DFT results

1. CsBi2F7 (space group Cmmm), at 7.5 GPa: HSE06+BSE binding energy of the lowest direct exciton 1.060 eV, energy of the lowest bright exciton 3.965 eV, refractive index at 589 nm with excitons 1.925
2. Cr2Mn3Al (space group P4/mmm), -1.5% biaxial strain in the (001) plane: HSEsol density of states within about 0.2 eV of the Fermi level 0.258 states/eV per atom, energy relative to the unstrained cell 10.01 meV/atom, mean in-plane stress, positive in tension -9.846 GPa
3. AlCu (space group P6/mmm), +1.2% uniaxial strain along [1-100]: HSEsol volume 14.8 Å³/atom; vs experimental value: unstrained AlCu (C2/m): volume = 14.03 Å³/atom (diffraction)
4. bridgmanite (MgSiO3) (space group Pnma): r2SCAN+D3(BJ)-ATM (remark: without LO-TO splitting) highest zone-center phonon frequency 869 cm-1; vs experimental value: MgSiO3 (R-3): highest zone-centre phonon = 802 cm⁻¹ (powder, 293 K, Raman spectroscopy)
5. CaPdGa2Ge (space group I4mm): HSE06 computed band gap 0.00 eV
6. In4GaAsSb4 (space group R3m), at 6 GPa: PBEsol volume 29.0 Å³/atom
7. TaNb2Mo3 (space group P4/mmm): PET-MAD-S 1.6 (machine-learned potential) (remark: without LO-TO splitting) highest zone-center phonon frequency 222 cm-1
8. YPt2Cu (space group P4/mmm): r2SCAN formation energy -0.86 eV/atom